Computed values

Formula & Symmetry & Case & measured & Theory & Remark & Result \\
\hline
HgSbTeI (0 1 0) & Cm, monoclinic & 8.5 Å thick layer & - & GGA-PBEsol & - & surface formation energy 0.31 J/m^2 \\
TaW (1 0 0) & P$\bar{1}$, triclinic & 10.5 Å thick layer & - & HSE & doubtful: it includes the strain energy of another functional's geometry & surface formation energy 3.49 J/m^2 \\
Heusler ScAu$_{2}$Al & - & lead on the aluminum site (PbAl), 1 of 8 replaced & - & r2SCAN+rVV10 & - & ΔE$_{sub}$ 0.91 eV \\
CdTaNbO$_{6}$ & Cm, monoclinic & - & - & r²SCAN & - & bulk modulus 118 GPa \\
SnPtSe4 & P-3m1 & W substituting for Sn, 1 in 4 & - & r²SCAN & - & D(E) averaged from about 0.4 eV below to about 0.4 eV above E$_{F}$ 0.288 states/eV per atom \\
Hf2TiInN & P4/mmm & - & - & GGA-PBEsol & - & lattice constant a 4.475 Å; lattice parameter c 4.058 Å \\
PbSe & C2/m & - & PbSe (Fm-3m): volume 28.71 Å³/atom (diffraction) & r2SCAN+rVV10 & - & V/N 31.8 Å3/atom \\
ramsdellite TiO2 & Pnma & (100) surface, 14.1 Å film & TiO2 (phase not stated): ionisation energy 7.3 eV & HSE & - & E$_{vac}$ − E$_{VBM}$ 9.11 eV \\
CdSbP (1 0 0) & C2, monoclinic & 8.8 Å thick layer & - & MS0 & - & E$_{vac}$ − E$_{VBM}$ 4.98 eV \\
BaSr2CaZr2Ti2O12 & R3m & - & - & HSE & - & theoretical bandgap 4.06 eV \\
LaAuSn & F$\bar{4}$3m, cubic & - & - & r²SCAN & - & lattice constant a 6.968 Å; crystal density 8.924 g/cm3; avg. NN distance r$_{NN}$ 3.017 Å; smallest interatomic separation 3.017 Å \\
ditantalum nitride & P$\bar{3}$1m, trigonal & chlorine on the nitrogen site (ClN) (site 2 of 2), 1 of 9 replaced & - & rev-vdW-DF2 & - & D(E) averaged from about 0.4 eV below to about 0.4 eV above E$_{F}$ 0.470 states/eV per atom \\
ScTi2Ir9 & P4/mmm & - & - & BLYP & doubtful: it includes the strain energy of another functional's geometry & ΔE$_{f}$ -0.68 eV/atom \\
LaAgInGa & F-43m & (110) surface, 5.0 Å film & - & GGA-PBEsol & - & surface formation energy 0.86 J/m^2 \\
RbK₂Bi & P6̄m2, No. 187 & - & - & PET-MAD-S 1.6 (machine-learned potential) & - & wavenumber of the lowest-lying optical phonon at the Brillouin zone centre (negative if imaginary) 29.91 cm⁻¹ \\
ordered In$_{0.8}$Al$_{0.2}$Sb & F222, orthorhombic & silicon on the indium site (SiIn) (site 2 of 2), 1 of 12 replaced & - & GGA-PBEsol & doubtful & ΔE$_{sub}$ 1.20 eV \\